Simulation summary

NbP (I41md); PBE; shear modulus (Hill average) 101.7 GPa; Young's modulus (Hill average) 258.7 GPa; elastic constant C11 320.6 GPa; elastic constant C12 153.4 GPa; elastic constant C13 127.9 GPa; elastic constant C33 256.9 GPa [experiment: C11 350 GPa (tetragonal non-centrosymmetric, single crystal, 77 K, ultrasound pulse-echo), C33 270 GPa (tetragonal non-centrosymmetric, single crystal, 77 K, ultrasound pulse-echo)]
SnSi5 (P3m1, trigonal); GFN1-xTB (tight binding); shear modulus (Hill average) 37.00 GPa; Young's modulus (Hill average) 95.49 GPa; elastic constant C11 128.8 GPa; elastic constant C12 49.13 GPa; elastic constant C13 44.00 GPa; elastic constant C33 153.0 GPa
ordered Ba0.25Ca0.75O (C2/m, monoclinic); MACE-MPA-0 (machine-learned potential); shear modulus (Hill average) 51.92 GPa; Young's modulus (Hill average) 128.7 GPa; Poisson's ratio (Hill average) 0.240; longitudinal speed of sound in a polycrystal 6.054 km/s; transverse speed of sound in a polycrystal 3.543 km/s; elastic Debye temperature 462.9 K
Cr2NbC3 (P-3m1); SevenNet-0 (machine-learned potential); shear modulus (Hill average) 77.94 GPa; Young's modulus (Hill average) 215.5 GPa; elastic constant C11 444.7 GPa; elastic constant C12 308.2 GPa; elastic constant C13 246.9 GPa; elastic constant C33 329.7 GPa
Sn2PbBaO6 (P4/mmm, tetragonal); MACE-MPA-0 (machine-learned potential); shear modulus (Hill average) 79.00 GPa; Young's modulus (Hill average) 198.8 GPa; elastic constant C11 241.8 GPa; elastic constant C12 85.84 GPa; elastic constant C13 82.44 GPa; elastic constant C33 248.2 GPa
Mg5S4Se (R3m); PET-OMAD-S (machine-learned potential); shear modulus (Hill average) 16.15 GPa; Young's modulus (Hill average) 44.02 GPa; elastic constant C11 80.82 GPa; elastic constant C12 42.74 GPa; elastic constant C13 37.53 GPa; elastic constant C33 85.64 GPa
MoTiBa2O6 (Fm-3m, cubic); PET-OMat-S (machine-learned potential); shear modulus (Hill average) 89.20 GPa; Young's modulus (Hill average) 223.8 GPa; Poisson's ratio (Hill average) 0.254; longitudinal speed of sound in a polycrystal 6.571 km/s; transverse speed of sound in a polycrystal 3.772 km/s; elastic Debye temperature 522.2 K
GaAs (P63/mmc); GFN1-xTB (tight binding); shear modulus (Hill average) 17.49 GPa; Young's modulus (Hill average) 48.18 GPa; energy relative to the wurtzite structure 250.3 meV/atom [experiment: GaAs (F-43m): shear modulus 46.6 GPa, Young's modulus 117 GPa]